compound  symmetry  case  method  remark  result  measured
monoclinic TiV₂C₂  C2/m  -  DFT (r2SCAN)  -  mass per unit volume 5.221 g/cc; nearest-neighbor distance averaged over all atoms 2.033 Å; avg. distance from V to its 4 NNs 2.012 Å  -
BaSrLaRuO6  R3  -  rSCAN  not the ground state  net magnetization 0.3 μB per atom  -
rhombohedral WVTe₄  R3m  -  rVV10  -  net magnetization 0.2 μB per atom  -
trigonal Ga₃B₃As₄Sb₂  P3m1  -  DFT (PBEsol)  -  elastic tensor component C44 45.37 GPa; νH 0.252; Vickers hardness predicted by an empirical model 7.341 GPa; vL (polycrystal) 5.131 km s⁻¹; transverse acoustic velocity vT in polycrystalline form 2.956 km s⁻¹; Debye characteristic temperature from elastic data 362.9 K  -
triclinic KCdSbI₅Br  P1  -  PET-MAD-S 1.6+D3(BJ) (machine-learned potential)  without LO-TO splitting  highest optical phonon frequency at Γ 158 cm-1  -
BeCd3TeS3  R3m  on the lattice of BeHg3TeS3  DFT (LDA)  -  calculated band gap 0.9 eV  -
tetragonal gallium arsenide  P4₂/mnm  +2.4% isotropic strain within the (001) plane  Tersoff (force field)  -  volume per atom 25 Å³/atom  unstrained GaAs (F-43m): volume 22.59 Å³/atom (diffraction)
cubic ZnHg₃Te₄  P-43m  -  AM05  -  calculated band gap 0.0 eV  -
tetragonal BaCuSnGe₂  I4mm  -  DFT (r2SCAN)  -  resistivity ρ at 300 K 16 micro-ohm cm  -
hexagonal TiPtSi  P-62m  -  PET-OMat-S (machine-learned potential)  without LO-TO splitting  highest optical phonon frequency at Γ 398 cm-1  -
orthorhombic TaNb₅  Cmmm  -  hybrid DFT (HSE06)  -  Debye characteristic temperature from elastic data 239.3 K  -
tetragonal LiZn₂GaS₄  I-42m  5 GPa  r2SCAN0  -  calculated band gap 5.1 eV  -